| compound | symmetry | system | theory | remark | result | measured |
|---|---|---|---|---|---|---|
| Li$_{2}$Al$_{3}$Ag$_{3}$ | Pmmm | 1 + 1 superlattice | PET-MAD-S 1.6 (machine-learned potential) | - | atomic volume 15.8 Å³/atom | - |
| Cs$_{2}$CdPbF$_{6}$ | Fm-3m | 1 + 1 superlattice | PBEsol | - | atomic volume 19.9 Å³/atom | - |
| AlGaP$_{2}$O$_{8}$ | C2 | 1 + 1 superlattice | LDA | - | CBM effective mass 0.55 m_0 | - |
| MgLa$_{2}$O$_{4}$ | I4/mmm | - | r²SCAN | - | ΔE$_{f}$ -3.51 eV/atom | - |
| ScAlN$_{2}$ | P4/mmm | - | PBE | - | ρ 4.066 g/cm³; mean distance to the closest neighbouring atom 2.166 Å; unit-cell parameter a 3.063 Å; unit-cell edge length c 4.351 Å; Al–neighbour distance averaged over the 6 closest atoms 2.169 Å | - |
| BiSbSe$_{2}$Te | - | sheet | r2SCAN+D3(BJ) | - | unit-cell parameter a 4.156 Å; mean distance to the closest neighbouring atom 2.896 Å; thickness between the outermost atoms 7.216 Å | - |
| alpha-BeCl2 | Ibam | - | PBE+D3(BJ) | - | computed band gap 6.54 eV | - |
| Mg$_{2}$LiAu | Fm-3m | 1 + 1 superlattice | WC | - | DOS within ~0.4 eV of E$_{F}$ 0.325 states/eV per atom | - |
| FeRuCo$_{3}$Ni$_{3}$ | P-4m2 | 1 + 1 superlattice | PBE | - | total magnetic moment per atom 1.28 μ_B/atom | - |
| SiGe | I-4m2 | 3 + 3 superlattice | SevenNet-0 (machine-learned potential) | - | atomic volume 21.9 Å³/atom | - |
| TiTaN$_{2}$ | P-6m2 | - | PBE | - | computed band gap 0.00 eV | - |
| ZrTiNbN$_{3}$ | P3m1 | - | LDA (VWN) | - | DOS within ~0.4 eV of E$_{F}$ 0.394 states/eV per atom | - |
| Mo₂TeSSe₂ | R3m | 1 + 1 superlattice | PBE+D3(BJ) | - | bulk modulus K 56 GPa | - |
| Bi$_{2}$SSe$_{2}$ | - | sheet, two layers, turned 180°, Se over Bi | r2SCAN+rVV10 | - | computed band gap 0.81 eV | - |
| FeMnPdNi | Pmmm | - | LDA | - | DOS within ~0.4 eV of E$_{F}$ 1.329 states/eV per atom; spin polarization ratio near the Fermi energy -1.49 %; largest atomic spin magnetic moment 2.837 Bohr magnetons | - |
| Mg$_{3}$In$_{3}$Si$_{2}$ | Pm | - | PET-MAD-S 1.6 (machine-learned potential) | - | atomic volume 22.3 Å³/atom | - |
| tetragonal barium titanium oxide | P4mm | - | MACE-MPA-0 (machine-learned potential) | - | atomic volume 13.4 Å³/atom | volume = 12.81 Å³/atom (298 K, diffraction) |
| Hf$_{5}$Ti$_{5}$Nb$_{2}$ | Pm | 1 + 1 superlattice | MS2 | - | DOS within ~0.4 eV of E$_{F}$ 1.336 states/eV per atom | - |
| YTaSi2 | Pmc21 | - | PBE | doubtful: it includes the strain energy of another functional's geometry | ΔE$_{f}$ -0.53 eV/atom | - |
| YScAlInN4 | Pm | 2 + 2 superlattice | MACE-MPA-0 (machine-learned potential) | - | ΔE$_{f}$ -1.05 eV/atom | - |
| In$_{2}$TeSe | - | sheet, two layers, turned 180°, Se over In | PBE+D3(BJ) | doubtful | EA 4.24 eV | - |
| TiVCo$_{4}$Sn$_{2}$ | P4/mmm | 1 + 1 superlattice | rSCAN | - | largest atomic spin magnetic moment 1.201 Bohr magnetons | - |
| Y$_{2}$Te$_{2}$Se | - | sheet, two layers, parallel, Te over Te | revPBE+D3(BJ)-ATM | - | EA 4.92 eV | - |
| BiSbSe3 | - | sheet | HSE06 | - | computed smallest valence-to-conduction band gap at the same k-point 1.501 eV | - |